Computed values

Compound, Symmetry, System, experiment, Method, Remark, Volume [A^3/atom]
ordered Sc0.5Ga0.5N, "C2/m, monoclinic", -, -, DFT (PBE), -, 10.7
GaSb-I, -, -, -, PET-MAD-S 1.6 (machine-learned potential), -, 28.9
CuO4W, "P-1, triclinic", -, volume = 11.10 Å³/atom (diffraction), MACE-MPA-0 (machine-learned potential), -, 11.9
SSeW, "Pm, monoclinic", -1.2% biaxial strain in the (001) plane, -, PET-MAD-S 1.6+D3(BJ) (machine-learned potential), -, 19.0
Al10TaW, "P312, trigonal", -, -, SevenNet-l3i5 (machine-learned potential), -, 15.7
ordered Ba0.75Sr0.25Si2, "R32, rhombohedral", -, -, DFT (PBEsol), -, 24.2
BiGeScTe4, "I-4m2, tetragonal", -, -, DFT (r2SCAN), -, 31.8
Hf3Ni2Si3, Cmcm, +0.5% biaxial strain in the (001) plane, unstrained Hf3Ni2Si3 (Cmcm): volume = 15.35 Å³/atom (diffraction), DFT (r2SCAN), -, 15.2
Cs2F6Ti, "P-3m1, trigonal", -0.75% biaxial strain in the (0001) plane, "unstrained Cs2F6Ti (P-3m1): volume = 18.59 Å³/atom (295 K, diffraction)", DFT (PBEsol), -, 18.1
BiFeO3, P4mm, -, "BiFeO3 (R3c): volume = 12.46 Å³/atom (298 K, diffraction)", DFT (PBEsol), not the ground state, 13.1
CaCu2Ge2, I4/mmm, -, -, DFT (PBE), -, 17.7
ordered InSb0.25P0.75, "P-43m, cubic", -, -, GFN1-xTB (tight binding), -, 28.2
ordered Ge0.75Si0.25, "P-6m2, hexagonal", +1% uniaxial strain along [0001], -, DFT (PBEsol), -, 22.3
AlCo3, "P-3m1, trigonal", -2% uniaxial strain along [11-20], -, DFT (PBE), -, 11.4
Bi4P2SeTe5, "P3m1, trigonal", -1% biaxial strain in the (10-10) plane, -, MACE-MPA-0 (machine-learned potential), -, 31.9
NbZn2, "Fd-3m, cubic", -, NbZn2 (P63/mmc): volume = 15.02 Å³/atom (diffraction), PET-MAD-S 1.6 (machine-learned potential), -, 14.8